Relaxed structures from a DFT study of vanadium (V, which isn't a vacancy) on Zn's site in ZnTe (F-43m)

They can include metastable forms and reference structures, such as a clean host or a free molecule. Learned potentials proposed many of the starting structures, and made any amorphous part.

A periodic cell (Te27VZn26, charge -1, net moment 4 μB), relaxed in DD-RSH-CAM:
54
Lattice="9.1221 0 -9.1221 0 9.1221 -9.1221 9.1221 9.1221 0" pbc="T T T"
Zn 12.159 12.17 -18.212
Zn 15.224 15.211 -18.218
Te 10.707 10.685 -16.657
Te 13.688 13.69 -16.723
Te 16.74 16.69 -16.734
Zn 12.164 9.129 -15.199
Zn 9.152 12.171 -15.204
Zn 15.196 12.169 -15.195
Zn 12.172 15.21 -15.195
Zn 18.224 15.208 -15.219
Zn 15.24 18.199 -15.234
Te 10.641 7.586 -13.691
Te 7.599 10.635 -13.704
Te 13.682 10.633 -13.684
Te 10.644 13.69 -13.678
Te 16.722 13.691 -13.688
Te 13.683 16.743 -13.683
Zn 12.159 6.087 -12.153
Zn 9.125 9.127 -12.179
Zn 15.202 9.129 -12.165
Zn 6.079 12.145 -12.162
Zn 12.172 12.168 -12.17
Zn 18.217 12.174 -12.161
Zn 15.197 15.212 -12.168
Zn 9.147 15.21 -12.142
Zn 12.129 18.2 -12.128
Te 16.659 10.688 -10.714
Te 10.642 4.548 -10.641
Te 7.6 7.606 -10.642
Te 13.695 7.587 -10.639
Te 4.537 10.636 -10.644
Te 10.645 10.635 -10.643
Te 7.593 13.673 -10.649
Te 13.677 13.692 -10.642
Te 10.626 16.697 -10.627
Zn 15.208 12.17 -9.153
V 9.114 0.121 -9.118
Zn 9.123 6.08 -9.121
Zn 6.062 9.127 -9.119
Zn 12.183 9.126 -9.122
Zn 9.123 12.173 -9.12
Zn 12.142 15.211 -9.144
Te 7.601 4.547 -7.603
Te 4.55 7.586 -7.603
Te 10.643 7.605 -7.601
Te 7.599 10.634 -7.6
Te 13.708 10.635 -7.599
Te 10.653 13.671 -7.592
Zn 6.088 6.086 -6.086
Zn 9.121 9.127 -6.062
Zn 12.168 12.142 -6.078
Te 4.561 4.552 -4.56
Te 7.604 7.586 -4.551
Te 10.645 10.635 -4.538

A periodic cell (Te27VZn26, charge -2, net moment 5 μB), relaxed in DD-RSH-CAM:
54
Lattice="9.1221 0 -9.1221 0 9.1221 -9.1221 9.1221 9.1221 0" pbc="T T T"
Zn 12.135 12.134 -18.206
Zn 15.229 15.217 -18.19
Te 10.666 10.639 -16.689
Te 13.66 13.674 -16.731
Te 16.708 16.732 -16.703
Zn 12.156 9.146 -15.208
Zn 9.158 12.138 -15.217
Zn 15.19 12.185 -15.192
Zn 12.169 15.191 -15.199
Zn 18.201 15.223 -15.226
Zn 15.213 18.212 -15.206
Te 10.638 7.59 -13.692
Te 7.59 10.649 -13.683
Te 13.683 10.645 -13.684
Te 10.641 13.678 -13.702
Te 16.73 13.682 -13.67
Te 13.687 16.726 -13.685
Zn 9.124 9.129 -12.173
Zn 15.21 9.145 -12.154
Zn 12.175 12.184 -12.175
Zn 15.202 15.197 -12.165
Zn 12.157 18.209 -12.16
Zn 12.155 6.095 -12.148
Zn 18.209 12.14 -12.145
Zn 6.094 12.174 -12.141
Zn 9.167 15.212 -12.139
Te 4.55 10.646 -10.651
Te 16.69 10.647 -10.674
Te 10.669 16.718 -10.669
Te 10.646 4.541 -10.648
Te 7.604 7.598 -10.636
Te 13.699 7.59 -10.632
Te 10.647 10.65 -10.643
Te 7.601 13.713 -10.636
Te 13.699 13.68 -10.636
Zn 15.223 12.143 -9.157
Zn 12.142 15.218 -9.167
Zn 9.123 6.059 -9.119
Zn 6.066 9.13 -9.121
Zn 12.179 9.128 -9.121
Zn 9.121 12.192 -9.122
Te 7.596 4.541 -7.594
Te 4.55 7.591 -7.607
Te 10.641 7.597 -7.604
Te 7.597 10.649 -7.598
Te 13.691 10.648 -7.591
Te 10.641 13.709 -7.604
Zn 6.093 6.096 -6.087
Zn 9.121 9.128 -6.067
Zn 12.151 12.175 -6.093
Te 4.562 4.559 -4.559
Te 10.651 10.646 -4.556
Te 7.609 7.592 -4.544
V 9.128 9.128 -0.017

A periodic cell (Te27VZn26, charge +3), relaxed in DD-RSH-CAM:
54
Lattice="9.1221 0 -9.1221 0 9.1221 -9.1221 9.1221 9.1221 0" pbc="T T T"
Te 10.519 10.531 -16.855
Te 16.752 16.783 -16.753
Te 13.687 13.684 -16.694
Te 10.637 7.613 -13.663
Te 7.622 10.624 -13.652
Te 13.686 10.687 -13.68
Te 10.674 13.686 -13.677
Te 16.697 13.685 -13.685
Te 13.683 16.698 -13.682
Zn 6.102 6.106 -12.14
Zn 9.131 9.117 -12.12
Zn 12.14 12.149 -12.135
Te 13.681 13.684 -10.667
Te 10.628 4.582 -10.629
Te 7.604 7.601 -10.64
Te 13.663 7.61 -10.639
Te 4.593 10.624 -10.622
Te 10.639 10.637 -10.639
Te 7.617 13.659 -10.629
Te 10.621 16.784 -10.605
Te 16.832 10.554 -10.525
Zn 9.123 6.126 -9.121
Zn 6.123 9.116 -9.113
Zn 12.122 9.113 -9.132
Zn 9.12 12.126 -9.123
V 9.113 18.163 -9.13
Zn 6.004 3.12 -9.019
Zn 3.101 6.029 -9.028
Te 7.616 4.582 -7.614
Te 4.582 7.613 -7.604
Te 10.639 7.601 -7.604
Te 7.604 10.637 -7.604
Te 13.648 10.622 -7.622
Te 10.624 13.657 -7.617
Zn 3.041 3.056 -6.078
Zn 6.067 6.076 -6.061
Zn 12.143 6.108 -6.101
Zn 9.111 9.113 -6.121
Zn 6.108 12.15 -6.104
Zn 6.007 0.115 -6.007
Zn 9.026 3.127 -5.997
Zn 0.088 6.031 -6.021
Zn 3.11 9.057 -6.011
Te 4.559 4.544 -4.563
Te 7.606 7.61 -4.578
Te 10.62 10.622 -4.593
Zn 3.115 0.115 -3.115
Zn 0.098 3.12 -3.116
Zn 9.043 6.034 -3.093
Zn 3.058 6.076 -3.057
Zn 6.022 9.058 -3.1
Zn 6.079 3.059 -3.044
Zn 3.123 3.125 -0.098
Zn 6.026 6.031 -0.085

A periodic cell (Te27VZn26, charge -3), relaxed in DD-RSH-CAM:
54
Lattice="9.1221 0 -9.1221 0 9.1221 -9.1221 9.1221 9.1221 0" pbc="T T T"
Zn 12.173 12.153 -18.215
Zn 15.272 15.227 -18.165
Te 16.859 16.805 -16.863
Te 13.677 13.717 -16.722
Te 10.765 10.715 -16.564
Zn 18.136 15.209 -15.286
Zn 15.277 18.102 -15.284
Zn 9.135 12.179 -15.157
Zn 15.18 12.18 -15.195
Zn 12.187 15.216 -15.171
Te 10.604 7.545 -13.692
Te 7.573 10.618 -13.704
Te 13.677 10.634 -13.671
Te 10.642 13.733 -13.662
Te 16.713 13.688 -13.669
Te 13.691 16.779 -13.674
Zn 9.118 9.122 -12.182
Zn 15.198 9.124 -12.156
Zn 6.062 12.112 -12.15
Zn 12.166 12.188 -12.169
Zn 15.18 15.203 -12.181
Zn 12.133 6.068 -12.144
Zn 18.157 12.113 -12.15
Zn 9.173 15.227 -12.075
Zn 12.059 18.079 -12.092
Te 4.508 10.599 -10.658
Te 7.565 13.668 -10.656
Te 10.622 4.511 -10.643
Te 7.597 7.591 -10.633
Te 13.688 7.563 -10.631
Te 10.64 10.637 -10.643
Te 16.716 10.572 -10.638
Te 13.693 13.698 -10.636
Te 10.472 16.814 -10.494
Zn 15.21 12.12 -9.196
Zn 12.055 15.214 -9.233
Zn 9.119 6.054 -9.112
Zn 6.044 9.117 -9.114
Zn 12.187 9.127 -9.116
Zn 9.11 12.19 -9.119
V 9.208 0.229 -9.012
Te 7.586 4.52 -7.603
Te 4.529 7.541 -7.634
Te 10.636 7.594 -7.593
Te 7.589 10.63 -7.596
Te 13.712 10.628 -7.58
Te 10.642 13.686 -7.592
Zn 6.076 6.071 -6.098
Zn 3.054 9.045 -6.053
Zn 12.138 12.136 -6.089
Zn 9.113 9.122 -6.042
Te 4.547 4.535 -4.558
Te 7.595 7.56 -4.543
Te 10.649 10.622 -4.524

A periodic cell (Te27VZn26, charge -3, net moment 4 μB), relaxed in DD-RSH-CAM:
54
Lattice="9.1221 0 -9.1221 0 9.1221 -9.1221 9.1221 9.1221 0" pbc="T T T"
Zn 15.153 15.169 -18.027
Te 13.506 13.486 -16.918
Te 16.796 16.774 -16.782
Te 10.647 10.735 -16.548
Zn 12.292 15.1 -15.284
Zn 6.176 9.098 -15.222
Zn 12.103 9.188 -15.17
Zn 15.131 12.338 -15.232
Zn 18.171 15.25 -15.18
Zn 9.119 12.163 -15.129
Te 10.639 7.596 -13.654
Te 13.703 10.675 -13.694
Te 10.668 13.717 -13.686
Te 13.763 16.658 -13.746
Te 7.587 10.661 -13.621
Te 16.808 13.609 -13.626
Zn 6.162 6.063 -12.179
Zn 3.145 9.049 -12.154
Zn 12.182 12.194 -12.178
Zn 12.133 6.116 -12.093
Zn 9.14 9.141 -12.133
Zn 15.173 9.185 -12.123
Zn 6.085 12.188 -12.101
Zn 9.169 15.204 -12.14
Zn 9.223 2.956 -11.926
Te 10.712 16.655 -10.68
Te 7.608 7.612 -10.598
Te 13.723 7.59 -10.595
Te 4.601 10.652 -10.643
Te 10.664 10.666 -10.61
Te 16.576 10.685 -10.584
Te 7.593 13.741 -10.599
Te 13.7 13.713 -10.643
Te 10.736 4.631 -10.505
Zn 6.038 3.089 -9.084
Zn 3.052 6.099 -9.123
Zn 9.144 6.104 -9.086
Zn 12.19 9.117 -9.094
Zn 6.074 9.171 -9.103
Zn 9.111 12.203 -9.099
Te 4.539 7.638 -7.571
Te 10.644 13.714 -7.567
Te 7.591 4.585 -7.548
Te 10.667 7.608 -7.539
Te 7.594 10.679 -7.55
Te 13.685 10.65 -7.547
Zn 3.031 3.059 -6.049
Zn 6.088 6.148 -6.046
Zn 9.15 9.171 -6.047
Te 4.56 4.595 -4.526
Te 7.617 7.641 -4.506
Te 10.701 10.633 -4.525
Zn 1.911 1.859 -1.058
V 0.157 0.137 -0.116

A periodic cell (Te27VZn26, charge +3, net moment 2 μB), relaxed in DD-RSH-CAM:
54
Lattice="9.1221 0 -9.1221 0 9.1221 -9.1221 9.1221 9.1221 0" pbc="T T T"
Te 10.627 10.636 -16.738
Te 13.677 13.656 -16.725
Te 16.696 16.698 -16.696
Zn 12.168 9.132 -15.196
Zn 15.21 12.178 -15.208
Te 10.638 7.599 -13.68
Te 7.596 10.636 -13.676
Te 13.681 10.632 -13.685
Te 10.643 13.657 -13.687
Te 16.725 13.659 -13.678
Te 13.684 16.703 -13.681
Zn 6.084 6.09 -12.16
Zn 12.165 6.106 -12.163
Zn 9.113 9.147 -12.159
Zn 15.194 9.132 -12.172
Zn 12.158 12.178 -12.153
Te 10.675 16.698 -10.665
Te 10.642 4.567 -10.643
Te 7.597 7.585 -10.645
Te 13.681 7.598 -10.639
Te 4.569 10.638 -10.648
Te 10.638 10.622 -10.637
Te 16.73 10.645 -10.635
Te 7.604 13.67 -10.642
Te 13.689 13.658 -10.638
Zn 6.072 3.064 -9.084
Zn 3.072 6.067 -9.093
Zn 9.122 6.111 -9.121
Zn 6.084 9.148 -9.13
Zn 12.162 9.148 -9.111
Zn 9.123 12.184 -9.121
V 9.113 18.182 -9.13
Te 7.603 4.567 -7.598
Te 4.565 7.6 -7.602
Te 10.647 7.584 -7.598
Te 7.606 10.622 -7.605
Te 13.676 10.635 -7.594
Te 10.64 13.669 -7.601
Zn 3.043 3.06 -6.077
Zn 9.092 3.064 -6.069
Zn 0.024 6.069 -6.053
Zn 6.081 6.106 -6.077
Zn 12.163 6.093 -6.08
Zn 9.132 9.147 -6.082
Zn 6.052 0.033 -6.05
Te 4.559 4.562 -4.562
Te 7.607 7.597 -4.561
Te 10.649 10.633 -4.566
Zn 3.074 0.033 -3.068
Zn 0.036 3.065 -3.053
Zn 9.105 6.072 -3.064
Zn 6.079 3.064 -3.044
Zn 3.048 3.063 -0.031
Zn 6.053 6.069 -0.02

A periodic cell (Te27VZn26, charge -3, net moment 4 μB), relaxed in DD-RSH-CAM:
54
Lattice="9.1221 0 -9.1221 0 9.1221 -9.1221 9.1221 9.1221 0" pbc="T T T"
Zn 12.143 12.137 -18.204
Zn 15.235 15.233 -18.195
Te 13.667 13.695 -16.73
Te 16.721 16.747 -16.711
Te 10.701 10.658 -16.646
Zn 12.18 9.137 -15.18
Zn 9.162 12.147 -15.197
Zn 15.188 12.183 -15.205
Zn 18.203 15.229 -15.235
Zn 15.217 18.213 -15.211
Te 10.654 7.585 -13.689
Te 7.597 10.646 -13.675
Te 13.688 10.674 -13.676
Te 10.646 13.701 -13.689
Te 16.728 13.696 -13.684
Te 13.691 16.73 -13.683
Zn 12.154 6.064 -12.151
Zn 9.131 9.109 -12.174
Zn 15.193 9.135 -12.173
Zn 18.199 12.138 -12.16
Zn 12.166 12.183 -12.171
Zn 15.202 15.196 -12.164
Zn 12.149 18.208 -12.161
Zn 6.092 12.166 -12.141
Zn 9.164 15.23 -12.131
Te 16.67 10.655 -10.695
Te 10.66 16.736 -10.652
Te 10.646 4.527 -10.647
Te 7.608 7.602 -10.63
Te 13.699 7.58 -10.649
Te 4.552 10.641 -10.646
Te 10.65 10.653 -10.645
Te 7.598 13.716 -10.64
Te 13.689 13.694 -10.632
Zn 15.218 12.142 -9.163
Zn 12.133 15.226 -9.164
V 9.139 0.069 -9.124
Zn 9.12 6.041 -9.125
Zn 6.062 9.112 -9.113
Zn 12.178 9.109 -9.138
Zn 9.111 12.173 -9.132
Te 7.603 4.531 -7.59
Te 4.55 7.586 -7.588
Te 10.639 7.598 -7.61
Te 13.688 10.643 -7.598
Te 7.595 10.654 -7.597
Te 10.637 13.701 -7.607
Zn 6.09 6.066 -6.09
Zn 12.165 6.083 -6.082
Zn 9.104 9.108 -6.074
Zn 12.149 12.164 -6.099
Te 4.565 4.546 -4.556
Te 10.645 10.643 -4.564
Te 7.595 7.581 -4.547

A periodic cell (Te27VZn26, net moment 3 μB), relaxed in HSE06:
54
Lattice="9.1221 0 -9.1221 0 9.1221 -9.1221 9.1221 9.1221 0" pbc="T T T"
Te 13.709 13.7 -16.722
Te 16.729 16.716 -16.735
Te 10.729 10.775 -16.586
Zn 12.193 9.127 -15.154
Zn 15.211 12.169 -15.2
Zn 15.221 18.239 -15.223
Te 10.632 7.607 -13.677
Te 7.581 10.639 -13.676
Te 13.713 10.648 -13.662
Te 10.668 13.679 -13.686
Te 16.737 13.677 -13.678
Te 13.701 16.718 -13.695
Zn 9.122 3.036 -12.155
Zn 6.091 6.081 -12.163
Zn 12.152 6.096 -12.154
Zn 9.114 9.135 -12.155
Zn 12.171 12.158 -12.155
Te 10.636 16.619 -10.752
Te 7.579 13.654 -10.655
Te 10.632 4.571 -10.637
Te 7.591 7.609 -10.636
Te 13.686 7.605 -10.643
Te 4.52 10.625 -10.644
Te 10.641 10.64 -10.639
Te 16.75 10.616 -10.633
Te 13.706 13.663 -10.646
Zn 12.158 15.176 -9.156
Zn 12.187 3.093 -9.122
Zn 9.114 6.097 -9.114
V 0.174 9.134 -9.076
Zn 6.059 9.128 -9.12
Zn 12.168 9.129 -9.118
Zn 15.228 12.142 -9.128
Zn 9.112 12.161 -9.123
Te 7.582 4.573 -7.605
Te 4.521 7.599 -7.619
Te 10.642 7.606 -7.601
Te 7.588 10.634 -7.606
Te 13.69 10.64 -7.603
Te 10.635 13.674 -7.612
Zn 0.001 6.082 -6.083
Zn 6.035 6.089 -6.097
Zn 12.17 6.092 -6.091
Zn 9.113 9.123 -6.083
Zn 12.157 12.16 -6.084
Zn 9.07 3.102 -6.028
Te 4.537 4.559 -4.559
Te 7.577 7.588 -4.586
Te 10.637 10.634 -4.569
Zn 9.066 6.014 -3.11
Zn 12.157 9.09 -3.07
Zn 6.035 3.021 -3.038
Zn 6.102 9.123 -3.03
Zn 6.096 6.09 -0.016

A periodic cell (Te27VZn26, net moment 3 μB), relaxed in DD-RSH-CAM:
54
Lattice="9.1221 0 -9.1221 0 9.1221 -9.1221 9.1221 9.1221 0" pbc="T T T"
Te 10.602 10.648 -16.71
Te 13.671 13.659 -16.726
Te 16.663 16.743 -16.663
Zn 9.092 6.099 -15.183
Zn 12.149 9.15 -15.204
Zn 15.202 12.167 -15.2
Te 10.64 7.601 -13.683
Te 13.683 10.634 -13.684
Te 7.592 10.658 -13.655
Te 10.648 13.647 -13.71
Te 16.725 13.659 -13.672
Te 13.699 16.711 -13.699
Zn 6.089 6.081 -12.16
Zn 12.161 6.095 -12.159
Zn 9.122 9.129 -12.16
Zn 12.165 12.162 -12.163
Zn 9.108 3.031 -12.135
Zn 15.208 9.152 -12.147
Te 10.798 16.567 -10.813
Te 10.644 4.554 -10.645
Te 7.604 7.594 -10.643
Te 13.683 7.601 -10.64
Te 10.639 10.64 -10.64
Te 16.718 10.64 -10.598
Te 4.565 10.652 -10.632
Te 13.71 13.646 -10.645
Te 7.604 13.711 -10.621
V 9.223 18.065 -9.211
Zn 6.085 3.044 -9.098
Zn 12.137 3.032 -9.108
Zn 3.1 6.048 -9.107
Zn 9.124 6.081 -9.122
Zn 15.186 6.099 -9.09
Zn 6.089 9.13 -9.124
Zn 12.163 9.129 -9.12
Zn 9.125 12.176 -9.122
Te 7.593 4.571 -7.593
Te 4.559 7.614 -7.6
Te 10.642 7.594 -7.605
Te 7.605 10.643 -7.605
Te 13.655 10.659 -7.593
Te 10.622 13.713 -7.605
Zn 9.099 3.047 -6.079
Zn 3.019 3.082 -6.083
Zn 6.078 6.103 -6.076
Zn 12.162 6.082 -6.087
Zn 9.128 9.13 -6.086
Zn 6.049 0.058 -6.047
Te 4.559 4.568 -4.56
Te 7.598 7.615 -4.561
Te 10.632 10.653 -4.565
Zn 3.099 0.052 -3.097
Zn 9.102 6.041 -3.105
Zn 6.085 3.081 -3.017
